First-principles data

## hexagonal FeGe in P6/mmm, +3% biaxial strain in the (10-10) plane, other dimensions held
HISS results
net spin moment: 1.4 μB per atom
measured: unstrained FeGe (B20, P213): saturation moment per atom = 0.5 μB (bulk, field-saturated helimagnet)

## Ga3P2Sb in I-4m2
TASK results
calculated band gap: 1.3 eV
measured: Ga3P2Sb (alloy, F-43m): band gap = 1.65 eV (film)